Computed values

Calculations on the scandium indium gallium oxide ScIn2GaO6 (R3) with r²SCAN yield a theoretical band gap of 3.0 eV.
With r²SCAN, we obtain for Yb (ytterbium) (Fm-3m) (remark: 4f levels left out) a theoretical band gap of 0.0 eV. In experiments on it, the band gap is 0 eV (a metal, no gap).
Calculations on Al2Hf2O7 (C2/m) with r²SCAN yield a theoretical band gap of 4.2 eV.
Calculations on SnSi3O8 (Immm) ((001) in-plane biaxial strain of -1%) with GGA-PBE yield a theoretical band gap of 3.5 eV.
With GGA-PBEsol, we obtain for NaLiAs2F12 (R-3m) a theoretical band gap of 4.6 eV.
With PBE+D3(BJ), we obtain for the mercury magnesium telluride Hg2MgTe3 (P3m1) (remark: doubtful: so small a gap may close between the k-points) a theoretical band gap of 0.1 eV.
With r²SCAN, we obtain for ScAlN2 (P4/mmm) a theoretical band gap of 1.1 eV.
With HSE06@PBE, we obtain for SnSi2C3 (I-4m2) (+2.4% biaxial strain in the (001) plane) a theoretical band gap of 2.2 eV.
With r²SCAN, we obtain for the niobium molybdenum nitride NbMoN2 (Imm2) a theoretical band gap of 0.0 eV.
Calculations on the cadmium tin telluride CdSnTe2 (P-6m2) with HSE yield a theoretical band gap of 0.0 eV.
Calculations on ZrSi2 (zirconium disilicide) (Fddd) ((001) in-plane biaxial strain of +3%) with revPBE yield a theoretical band gap of 0.0 eV. As measured, unstrained ZrSi2 (Cmcm) has a band gap of 0 eV (metallic, no gap).
With HSE06@PBE, we obtain for Ga3AlO6 (R32) (R32 order with 50% unlike pairs) a theoretical band gap of 4.6 eV. As measured, Al0.5Ga1.5O3 (alloy, monoclinic beta, C2/m) has a band gap of 5.15 eV (film, XPS energy loss onset).